K2CdPbO4 (P2/m), neutral Pb vacancy, 32-atom simulation cell
functional: PBEsol
computed widest DOS gap near the Fermi level EF: 1.028 eV
computed HOMO-LUMO gap: 0.000 eV

LaTaO4 (I41/a), (101) face, 14.6 Å slab
functional: HSE06
computed direct band gap: 5.253 eV

Zr2AuZn (I4/mmm), neutral Zr interstitial, 32 atoms per supercell, pure elements as reference
functional: r2SCAN
formation energy E_f: 2.42 eV

Hf3Si2 (P4/mbm), Mg-for-Hf substitution (4-fold site), 1 out of 24
functional: HSE06
ΔE_sub: 1.20 eV

La2AuCu2 (P4/mbm), Cd substituting for Cu, 1 in 12
functional: HSE06
remark: doubtful: it includes the strain energy of another functional's geometry
ΔE_sub: 0.33 eV

Sc3In2Al2N7 (R3m), O-for-N substitution (site 7 of 7), 3.57% O substitution
functional: r2SCAN
cell length a: 3.129 Å
c: 53.69 Å
average distance from the impurity site to the 6 nearest atoms: 2.295 Å
ΔV_atom/V_atom: -0.027 %

Sb2SeTe2 (P-1), two-dimensional crystal, 1 monolayer
functional: PBEsol+D3(BJ)
computed band gap Eg: 0.58 eV
measured: bulk Sb2SeTe2 (R-3m): band gap 0.34 eV (296 K, optical transmission)

NiAl (P-3m1), neutral Ni vacancy (next to 12 Ni), 54-atom simulation cell
functional: r2SCAN
density of electronic states g(E) within roughly 0.4 eV on either side of the Fermi level: 0.761 states/eV per atom
spin polarization near EF: -41.15 %
net spin magnetic moment per cell: 11.54 Bohr magnetons
max. atomic spin moment ms: 0.862 Bohr magnetons

ordered Ga0.4Al0.6N (R3m), neutral N vacancy (site 1 of 5), 40-atom simulation cell
functional: optB88-vdW
remark: doubtful
net spin magnetic moment per cell: 0.120 Bohr magnetons
max. atomic spin moment ms: 0.016 Bohr magnetons

Mg8Au3Bi2 (Cmmm)
functional: r2SCAN
computed band gap Eg: 0.00 eV

Sr2TaNO3 (Cmcm)
functional: PBEsol
remark: doubtful
static dielectric constant: 98.4

HfTaC2 (P4/nmm), (100) face, 8.0 Å slab
functional: LDA
density of electronic states g(E) within roughly 0.2 eV on either side of the Fermi level: 0.322 states/eV per atom

ordered PtS0.5SeTe0.5 (P21)
functional: HSE12+SOC
computed direct band gap: 2.021 eV

chalcopyrite AgAlSe2 (I-42d), Co substituting for Al, 10% Co
functional: PBEsol
remark: doubtful: the moment doesn't fit the electron count, so bands are partly filled on this k-mesh
net spin magnetic moment per cell: 3.551 Bohr magnetons
max. atomic spin moment ms: 2.168 Bohr magnetons

pyrochlore KNbO3, Hf-for-Nb substitution, 1 out of 8
functional: BEEF-vdW
remark: doubtful: it includes the strain energy of another functional's geometry
ΔE_sub: 0.08 eV

SnGe5Te6 (Pm), C-for-Ge substitution (site 3 of 3), 1 out of 10
functional: HSE06
computed widest DOS gap near the Fermi level EF: 0.458 eV
computed HOMO-LUMO gap: 0.458 eV